{"formula": "Be2USi2", "sg": "C2/m, No. 12", "xc": "r2SCAN meta-GGA", "formation energy from the elements [eV/atom]": -0.1}
{"formula": "iron metagermanate", "sg": "Cc, No. 9", "xc": "r2SCAN+U", "atomic volume [Å3/atom]": 10, "lab value": "FeGeO3 (C2/c): volume 11.36 Å³/atom (diffraction)"}
{"formula": "Pt4Rh2GeSi", "sg": "Cm, No. 8", "xc": "r2SCAN meta-GGA", "calculated E_gap [eV]": 0.0}
{"formula": "TaLi3Se4", "sg": "P-43m, No. 215", "xc": "G0W0 with the Bethe-Salpeter equation (from r2SCAN)", "G0W0-BSE energy of the first direct exciton [eV]": 3.36, "calculated exciton binding energy E_b accounted for in the optical band gap [eV]": 1.57}
{"formula": "BaPtS", "sg": "P213", "xc": "r2SCAN meta-GGA", "density [g/cm^3]": 8.45, "E_hull (compound itself excluded from the hull) [meV atom⁻¹]": 358, "cohesion energy [eV/atom]": 4.80}
{"formula": "tetrachlorogermane", "sg": "P2_1/c, No. 14", "xc": "r2SCAN+D4", "total (electronic + ionic) dielectric constant": 3}
{"formula": "Mn3GeC", "sg": "I4/mcm", "xc": "r2SCAN meta-GGA", "maximum atomic magnetic moment μ_max [μ_B]": 3.00, "magnetization [T]": 0.21, "magnitude of the spin polarisation P at the Fermi energy [%]": 30, "energy of the lowest non-ferromagnetic order relative to the ferromagnetic state [meV per magnetic atom]": -64}
{"formula": "AuBa2Sb", "sg": "Fm-3m, No. 225", "xc": "r2SCAN+rVV10", "compression modulus [GPa]": 37}
{"formula": "LaPd2Si2", "sg": "I4/mmm", "xc": "r2SCAN meta-GGA", "density [g/cm^3]": 7.41, "E_hull (compound itself excluded from the hull) [meV atom⁻¹]": -44, "cohesion energy [eV/atom]": 5.25, "DOS(E_F) [per eV per atom]": 0.46}
{"formula": "NiCsF6", "sg": "P-1, No. 2", "xc": "r2SCAN+U", "magnetic moment per atom [Bohr magnetons per atom]": 0.6}
{"formula": "ZrScTlS6", "sg": "C2/m, No. 12", "xc": "r2SCAN meta-GGA", "magnetic moment per atom [Bohr magnetons per atom]": 0.0}
{"formula": "ZrNiBe", "sg": "Pnma", "xc": "r2SCAN meta-GGA", "magnetic moment per atom [Bohr magnetons per atom]": 0.0}
{"formula": "Al4Sc2O9", "sg": "P-3c1, No. 165", "xc": "r2SCAN meta-GGA", "atomic volume [Å3/atom]": 10}
{"formula": "LiVFeGe", "sg": "F-43m", "xc": "DFT (PBE)", "magnetic moment per atom [Bohr magnetons per atom]": 0.0}
{"formula": "Be3PtMn2", "sg": "P6_3/mmc, No. 194", "xc": "DFT (PBE)", "formation energy from the elements [eV/atom]": -0.3}
{"formula": "YCuOSe", "sg": "P4/nmm", "xc": "r2SCAN meta-GGA", "calculated E_gap [eV]": 1.8, "lab value": "optical gap 2.58 eV (tetragonal, powder, direct, diffuse reflection)"}